* ordered PdGe0.5Si0.5(110) surface (P4mm, no. 99), 9.6 Å slab: hybrid DFT (HSE06) calculated electronic band gap 0.00 eV
* Ag3AsS4(100) surface (Pmn21, no. 31), 15.5 Å slab: HISS calculated electronic band gap 2.69 eV
* strontium chromium nickel phosphide SrCrNiP2 (F222, no. 22): WC calculated electronic band gap 0.00 eV
* potassium zirconium telluride KZrTe2 (R3m, no. 160): hybrid DFT (HSE06) calculated electronic band gap 0.00 eV
* Ta-Rh-Ni-Cu compound TaRhNiCu (I-4m2, no. 119), (100) surface plane, 3.8 Å slab: DFT (r2SCAN) calculated electronic band gap 0.00 eV
* ScNbO4 (C2/c), (010) surface, 10.5 Å film: r2SCAN+D3(BJ)-ATM (remark: doubtful: the cells may differ in a second way, such as a distortion that only some of them made, so their differences needn't come from the stated change) calculated electronic band gap 3.86 eV [expt.: bulk ScNbO4 (monoclinic wolframite-type, P2/c): band gap = 4.8 eV (powder, UV-vis diffuse reflectance)]
* Ag-In-Sn compound Ag2In5Sn (Cm, no. 8), (010) surface plane, 6.4 Å slab: HSEsol calculated electronic band gap 0.00 eV
* Cs2K2CdP2 (R-3m): hybrid DFT (HSE06) calculated electronic band gap 1.32 eV
* Ag3LaGa2O6 (C2/m): DFT-LDA calculated electronic band gap 0.92 eV
* titanium molybdenum germanide TiMoGe4 (F222, no. 22), (110) surface plane, 8.5 Å slab: HSEsol (remark: doubtful) calculated electronic band gap 0.21 eV
* Hf2ZrS2Se4 (C2/m, no. 12), atomically thin sheet, 2-layer: r2SCAN+D3(BJ) calculated electronic band gap 0.95 eV
* lanthanum gold germanide LaAu3Ge (Cm, no. 8): hybrid DFT (HSE06) calculated electronic band gap 0.00 eV